Task: estimate the r2SCAN+D3(BJ)+SOC result for cubic AlSr in #221.
Answer: volume 30.1 Å³/atom

Task: estimate the WC result for orthorhombic HgMg₇O₈ in #65.
Answer: electron effective mass 0.31 m_e

Task: estimate the MACE-MPA-0 (machine-learned potential) result for monoclinic O₈Sc₄Ti in #12 (biaxially strained by +1.5% in the (010) plane).
Answer: volume 12.9 Å³/atom

When unstrained MoNiO4 (C2/m) is measured, the ordered moment is 1.62 μB (for Ni, 1.5 K, neutron powder diffraction).
Q: What does DFT-PBEsol give for wolframite-type MoNiO₄ in #13 (biaxially strained by +2% in the (010) plane) (remark: not the ground state)?
A: The largest spin moment on one atom is 1.487 μB, the energy relative to the unstrained cell is 6.976 meV/atom and the mean in-plane stress, positive in tension is 5.373 GPa.

Q: What does PET-MAD-S 1.6 (machine-learned potential) give for tetragonal Al₄Ir₅Mo₂Ru in #139 (under uniaxial strain of +0.8% in the [100] direction)?
A: The energy relative to the unstrained cell is 0.824 meV/atom and the uniaxial stress, positive in tension is 2.359 GPa.

Q: What does AM05 give for tetragonal CaPd₂Zn₂ in #139?
A: The formation energy is -0.47 eV/atom.

Task: estimate the DFT-PBEsol result for Mo3Ir2Cu3 in Amm2.
Answer: elastic Debye temperature 288.1 K

Task: estimate the r2SCAN+D3(BJ) result for MgYCuGa in F-43m.
Answer: formation energy -0.39 eV/atom

Q: What does HISS+SOC give for Pd7Zn in Fm-3m?
A: The volume is 14.7 Å³/atom.

Task: estimate the DFT (r2SCAN) result for tetragonal Ga₂InP₃ in #119 (biaxially strained by +2.4% in the (001) plane).
Answer: lowest optical phonon at the zone centre (negative if imaginary) 79.26 cm⁻¹, mean lattice thermal conductivity at 300 K 45.48 W/(m K), lattice thermal conductivity across the c axis at 300 K 51.67 W/(m K) and mean lattice thermal conductivity at 300 K with a single isotope of each element 47.15 W/(m K)

Q: What does DFT-PBEsol give for cubic HgMg₃S₄ in #215 (under uniaxial strain of -1.5% in the [001] direction)?
A: The volume is 23.1 Å³/atom.

Q: What does HLE16 give for rhombohedral Ag₃Rb₃Sb₂ in #166?
A: The calculated band gap is 2.26 eV.

Experimentally, NO2 (Im-3) has a volume of 12.94 Å³/atom (100 K, diffraction).
Q: What does HSE06+D3(BJ) give for cubic NO₂?
A: The volume is 13.2 Å³/atom.

Q: What does DFT (r2SCAN) give for wurtzite InN in P63mc (+1.5% uniaxial strain along [1-100])?
A: The mean transverse strain is -0.471 %.

Q: What does DFT (r2SCAN) give for Mg3ZnSi2 in Pn-3m?
A: The formation energy is -0.10 eV/atom.

Task: estimate the hybrid DFT (HSE06) result for rhombohedral As₄Ga₇P₂Sb in #160.
Answer: calculated smallest direct gap 0.589 eV

Q: What does PET-MAD-S 1.6 (machine-learned potential) give for tetragonal BPSi₂ in #122 (under 6 GPa pressure)?
A: The lowest optical phonon at the zone centre (negative if imaginary) is 211.8 cm⁻¹.

Q: What does vdW-DF3-opt1 give for cubic Be₃Se₄Zn in #215 (under 7.5 GPa pressure)?
A: The lowest optical phonon at the zone centre (negative if imaginary) is 93.85 cm⁻¹.

Task: estimate the DFT (LDA) result for ReO3-type CaF₆Zr.
Answer: volume 18.3 Å³/atom

Q: What does DFT (LDA) give for SnGe in P-6m2?
A: The density of states within about 0.2 eV of the Fermi level is 0.053 states/eV per atom.

Task: estimate the SG4 result for tetragonal AgWZr in #129.
Answer: density of states within about 0.2 eV of the Fermi level 0.588 states/eV per atom

Q: What does PET-OMat-S (machine-learned potential) give for monoclinic CdMgSeTe₂Zn in #5?
A: The formation energy is -0.68 eV/atom.

Q: What does DFT-PBEsol give for rhombohedral NbP₂Sc in #166?
A: The formation energy is -1.18 eV/atom.

Task: estimate the r2SCAN+D3(BJ) result for IrPS in P213.
Answer: calculated band gap 2.06 eV